First-principles data

formula, symmetry, system, theory, remark, result, experimental value
Ga₂AlPAs₂, #6, "neutral P on the Al site (next to 1 As and 3 P), 24-atom supercell, referenced to the pure elements", r2SCAN, doubtful: it includes the strain energy of another functional's geometry, ΔE_f 3.3 eV, -
SiS₂ (silicon disulfide), #137, "2D sheet, 4L", RPBE+D3, -, ionisation energy 5.5 eV, -
orthorhombic zinc monoarsenide(001) surface, -, 11.5 Å slab, PBEsol+U, -, ionisation energy 4.8 eV, -
SnGeSi2O8, Pmmm, -, LDA, doubtful: it includes the strain energy of another functional's geometry, formation energy from the elements -2.4 eV per atom, -
Li₃CrO₄ (lithium chromate(V)), #31, -, r2SCAN, -, maximum site-projected spin moment 1.007 μB, -
CaRuO₃ (calcium ruthenium trioxide), #62, "(100)-oriented surface, 8.3 Å slab", PBEsol, -, net magnetic moment μ 0.3 μ_B/atom, -
tetragonal Ba-122(101) surface, -, 11.4 Å slab, PBE, doubtful, work function Φ 4.1 eV, "BaFe2As2 (122-type iron arsenide, I4/mmm): work function 1.8 eV ((001) face, photoemission spectroscopy)"
cubic perovskite BZO, -, "neutral native Ba interstitial, supercell size: 40 atoms", revTPSS, doubtful, cell spin magnetic moment 0.222 μB; maximum site-projected spin moment 0.058 μB, -
W₃S₄Se₂, #8, "2D sheet, 3L", PBE+D3(BJ), doubtful, ionisation energy 4.2 eV, -
Ag₂CuSn, #11, -, PET-MAD-S 1.6 (machine-learned potential), -, G_Hill 21.53 GPa; Young's modulus E in the Hill approximation 59.71 GPa; Voigt-Reuss-Hill Poisson ratio ν_VRH 0.386; longitudinal wave speed c_L in a polycrystal 3.490 km s⁻¹; isotropic aggregate V_S 1.502 km s⁻¹; Debye temperature from elastic wave velocities 195.3 K, -
ThRh₂Si₂, #139, "Si-site Al, substituted fraction x = 1/10", r2SCAN, -, lattice constant a 4.121 Å; c 10.13 Å; average distance from the dopant site to its 5 nearest neighbors 2.480 Å; change in cell volume per atom 0.818 %, -
zinc-blende ZnS, F-43m, -, SevenNet-0 (machine-learned potential), -, longitudinal wave speed c_L in a polycrystal 5.334 km s⁻¹; isotropic aggregate V_S 2.816 km s⁻¹; Debye temperature from elastic wave velocities 343.9 K, "longitudinal speed of sound 5.31 km/s (sphalerite), transverse speed of sound 2.56 km/s (sphalerite), Debye temperature 315 K (zincblende)"
TaNbO₅, #11, "neutral O-site vacancy (site 4 of 4), supercell size: 28 atoms", PBE, -, average outward displacement of the defect's nearest neighbors 0.394 Å; maximum host-atom displacement Δr_max 0.415 Å, -
Be₃ZnSSe₃, #160, -, PBE, -, hole conductivity effective mass (directional harmonic mean) 0.402 m_0; G_Hill 46.16 GPa; Young's modulus E in the Hill approximation 114.6 GPa; C11 141.9 GPa; C12 42.56 GPa; C13 36.01 GPa, -
In, -, "(001) film, about 7 Å thick", PBE, -, lattice constant a 3.371 Å; average distance from each atom to its closest neighbor 3.346 Å; height difference Δz between the highest and lowest atoms 4.697 Å, -
Ti₂NbN₃, #139, -, revPBE, -, electronic DOS in a window of about ±0.2 eV centered on the Fermi energy 0.444 states/eV per atom, -